{"formula": "ZnCdSeTe", "sg": "R3m", "xc": "PBE0", "theoretical minimum direct energy gap [eV]": 2.264}
{"formula": "chalcopyrite GaCuS2", "case": "(001) in-plane biaxial strain of -1.5%", "xc": "HSE06", "theoretical minimum direct energy gap [eV]": 2.206, "strain energy per atom [meV per atom]": 2.640, "half-trace of the in-plane stress tensor (compression negative) [GPa]": -1.516, "measured": "unstrained GaCuS2 (I-42d): band gap 2.53 eV"}
{"formula": "Zn3MgS4", "sg": "R3m", "xc": "PBEsol", "theoretical minimum direct energy gap [eV]": 2.192, "measured": "Zn0.75Mg0.25S (alloy, P63mc): band gap 3.95 eV (film, 300 K, optical transmission)"}
{"formula": "Ga3B2As5", "sg": "I-4m2", "xc": "DD-r2SCANH", "theoretical minimum direct energy gap [eV]": 0.913}
{"formula": "Cu2BaGeSe4", "sg": "I222", "case": "+1.5% (001) biaxial strain, out-of-plane dimension fixed", "xc": "HSE06", "theoretical minimum direct energy gap [eV]": 1.370, "strain energy per atom [meV per atom]": 2.879, "half-trace of the in-plane stress tensor (compression negative) [GPa]": 1.131, "measured": "unstrained Cu2BaGeSe4 (P3121): band gap 1.88 eV (powder)"}
{"formula": "Al2GaBN4", "sg": "I-4", "case": "P = 6 GPa", "xc": "TM", "theoretical minimum direct energy gap [eV]": 3.065}
{"formula": "InNaSe2", "sg": "C2", "xc": "DD-r2SCANH", "theoretical minimum direct energy gap [eV]": 2.277}
{"formula": "PdO2", "sg": "R-3m", "case": "in the NiO2 lattice", "xc": "LDA+U", "remark": "doubtful: it relaxed to a cell whose proportions differ from the given one's by over 8%", "theoretical minimum direct energy gap [eV]": 1.093}
{"formula": "Ge3Si7", "sg": "Imm2", "xc": "HSE06", "theoretical minimum direct energy gap [eV]": 0.982}
{"formula": "SnGa4Sb2Te", "sg": "I-42m", "case": "P = 8 GPa", "xc": "LDA", "theoretical minimum direct energy gap [eV]": 0.716}
{"formula": "CdCuNaS2", "sg": "P3m1", "xc": "AM05", "remark": "doubtful: the gap is so narrow that the bands may be crossed or inverted", "theoretical minimum direct energy gap [eV]": 0.117}
{"formula": "SnPb2CaTe4", "sg": "P4/mmm", "xc": "GW (G0W0 from r2SCAN)", "theoretical minimum direct energy gap [eV]": 0.885}
{"formula": "YSH", "sg": "P-6m2", "xc": "HSE06", "theoretical minimum direct energy gap [eV]": 3.075}
{"formula": "SiS2", "sg": "P4_2/nmc", "xc": "DD-PBE0", "theoretical minimum direct energy gap [eV]": 3.275}
{"formula": "MoW2S5Te", "sg": "P3m1", "xc": "HISS", "theoretical minimum direct energy gap [eV]": 1.152}
{"formula": "B2PSb", "sg": "R3m", "case": "uniaxially strained by +1% along [11-20]", "xc": "M06-SX", "theoretical minimum direct energy gap [eV]": 1.659}